{"formula": "monoclinic calcium gallium oxide (CaGa₄O₇)", "sg": "C2/c, #15", "case": "+2.4% uniaxial strain along [100], other dimensions held", "xc": "HSE06", "computed minimum direct band gap [eV]": 4.338}
{"formula": "YScSi", "sg": "I4/mmm", "xc": "PET-OMat-S (machine-learned potential)", "C44 [GPa]": 43.67, "VRH Poisson's ratio": 0.229, "polycrystalline P-wave velocity [km s⁻¹]": 5.775, "S-wave velocity of the polycrystalline material [km s⁻¹]": 3.426, "Debye temperature (elastic) [K]": 398.3}
{"formula": "triclinic C₃S₈", "sg": "P-1, #2", "xc": "MACE-MPA-0+D3(BJ) (machine-learned potential)", "lowest Γ-point phonon frequency excluding acoustic modes (imaginary reported as negative) [1/cm]": 34.14}
{"formula": "trigonal ordered GaTe₀.₂₅Se₀.₅S₀.₂₅", "sg": "P3m1, #156", "xc": "SevenNet-l3i5+D3(BJ) (machine-learned potential)", "heat of formation [eV per atom]": -0.51}
{"formula": "triclinic C₈H₆N₂O₂S₄", "sg": "P-1, #2", "case": "at 1.5 GPa", "xc": "r²SCAN+D3(BJ)", "hole eff. mass (directional harmonic avg.) [mₑ]": 0.621}
{"formula": "monoclinic ordered Sc₀.₂₅In₀.₂₅Al₀.₅N", "sg": "C2/m, #12", "xc": "GGA-PBEsol", "static dielectric constant": 31.1}
{"formula": "monoclinic Ga₆InP₄Sb₃", "sg": "Cm, #8", "case": "+1.5% uniaxial strain along [010], other dimensions held", "xc": "r²SCANh", "computed energy gap [eV]": 0.82}
{"formula": "W3MoO12", "sg": "I4mm", "case": "at 12 GPa", "xc": "evGW@r²SCAN", "computed energy gap [eV]": 1.50}
{"formula": "monoclinic intermetallic Nb₄Mo₈IrRh₃", "sg": "Cm, #8", "xc": "r²SCAN+SOC", "average DOS within approximately ±0.4 eV of the Fermi level [states/eV per atom]": 1.022}
{"formula": "Ni12InSi3", "sg": "P4/mmm", "xc": "SevenNet-0 (machine-learned potential)", "bulk modulus B_0 [GPa]": 188}
{"formula": "CO2", "sg": "P42/mnm", "xc": "LDA", "lowest Γ-point phonon frequency excluding acoustic modes (imaginary reported as negative) [1/cm]": 125.6}
{"formula": "monoclinic CHP₅O₃", "sg": "Cc, #9", "xc": "HSE06+D3", "m_e* [mₑ]": 0.85}
{"formula": "trigonal Pt₂ZrS₃Se₃", "sg": "P3m1, #156", "xc": "LDA", "remark": "doubtful: the gap is so narrow that the bands may be crossed or inverted", "computed energy gap [eV]": 0.03}
{"formula": "orthorhombic intermetallic PdNi", "sg": "Cmcm, #63", "case": "no spin", "xc": "LDA", "remark": "doubtful: it includes the strain energy of another functional's geometry", "total energy minus that of the run with ferromagnetic starting moments [meV per Ni atom]": 59.81}
{"formula": "tetragonal ordered Pt₂AgIn₀.₅Ga₀.₅", "sg": "P4/mmm, #123", "xc": "r²SCAN", "average DOS within approximately ±0.4 eV of the Fermi level [states/eV per atom]": 0.271}
{"formula": "monoclinic platinum vanadium sulfide (PtV₂S₆)", "sg": "C2/m, #12", "xc": "r²SCAN+D3(BJ)", "average volume per atom [Å3/atom]": 17.4}
{"formula": "monoclinic C₃₁H₁₉N₃", "sg": "Cc, #9", "case": "at 3 GPa", "xc": "PET-OMat-S+D3(BJ) (machine-learned potential)", "average volume per atom [Å3/atom]": 8.5, "observed": "C31H19N3 (Cc) at ambient pressure: volume 10.31 Å³/atom (102 K, diffraction)"}
{"formula": "rhombohedral ordered Ga₃.₅Al₀.₅NSb₃", "sg": "R3m, #160", "xc": "PET-MAD-S 1.6 (machine-learned potential)", "average volume per atom [Å3/atom]": 24.4}
{"formula": "hexagonal yttrium indium nitride (Y₃InN₂)", "sg": "P6₃/mmc, #194", "xc": "r²SCAN", "average volume per atom [Å3/atom]": 18.9}
{"formula": "triclinic C₁₀H₁₂N₂O₈S₂", "sg": "P-1, #2", "case": "at 2 GPa", "xc": "PBEsol+D3", "computed minimum direct band gap [eV]": 3.368}
{"formula": "triclinic YSO", "sg": "P1, #1", "xc": "GGA-PBEsol", "m_e* [mₑ]": 0.91}
{"formula": "monoclinic intermetallic Fe₂Ru₂Pt₄Ni₅", "sg": "Cm, #8", "xc": "r²SCAN", "average DOS within approximately ±0.4 eV of the Fermi level [states/eV per atom]": 0.869, "spin polarization near the Fermi level [%]": -32.78, "highest spin magnetic moment among all atomic sites [μB]": 3.307}
{"formula": "WVO4", "sg": "I41md", "xc": "r²SCAN", "average DOS within approximately ±0.4 eV of the Fermi level [states/eV per atom]": 0.357}
{"formula": "hcp Cu", "case": "+1.5% biaxial strain in the (0001) plane", "xc": "M11-L", "computed energy gap [eV]": 0.00, "observed": "unstrained Cu (Fm-3m): band gap 0 eV (a metal, no gap)"}
{"formula": "AgNa2Cl3", "sg": "P-3m1", "xc": "r²SCAN", "average volume per atom [Å3/atom]": 21.8}
{"formula": "Cr3Hf2Ta3C8", "sg": "P2/m", "xc": "BEEF-vdW", "average DOS within approximately ±0.4 eV of the Fermi level [states/eV per atom]": 0.451, "spin polarization near the Fermi level [%]": 32.55, "highest spin magnetic moment among all atomic sites [μB]": 1.919}
{"formula": "orthorhombic potassium thallium indium fluoride (KTlInF₇)", "sg": "Immm, #71", "case": "Imm2 order with 100% unlike pairs", "xc": "B1WC", "remark": "doubtful: it includes the strain energy of another functional's geometry", "energy difference ΔE with respect to the Amm2 ordered configuration [meV/atom]": -2.699}
{"formula": "triclinic vanadium nitride (VN₄)", "sg": "P-1, #2", "xc": "r²SCAN+D3(BJ)", "remark": "not the ground state", "average volume per atom [Å3/atom]": 8.4}
{"formula": "Rb2KAg3Sb2", "sg": "R-3m", "case": "+2% biaxial strain in the (10-10) plane, other dimensions held", "xc": "GGA-PBEsol", "remark": "doubtful", "hole eff. mass (directional harmonic avg.) [mₑ]": 0.688}
{"formula": "rhombohedral ruthenium cobalt nickel silicide (RuCo₂Ni₂Si₁₀)", "sg": "R3m, #160", "case": "at 3 GPa", "xc": "r²SCAN", "a-axis lattice constant [Å]": 3.755, "unit cell dimension c [Å]": 47.56, "ρ [g/cm3]": 5.294, "mean nearest-neighbour distance [Å]": 2.285}
{"formula": "monoclinic C₈H₁₀", "sg": "P2₁/c, #14", "case": "at 3 GPa", "xc": "HSE06+D3", "average volume per atom [Å3/atom]": 7.3, "observed": "C8H10 (P21/c) at ambient pressure: volume 9.18 Å³/atom (160 K, diffraction)"}
{"formula": "IrIn4", "sg": "Im-3m", "case": "on the lattice of CoIn4", "xc": "r²SCAN", "computed energy gap [eV]": 0.00}